Ge (germanium) in P4<sub>3</sub>2<sub>1</sub>2 | GFN1-xTB (tight binding) | volume 22 Å³/atom [measured: volume 20.45 Å³/atom (diffraction)]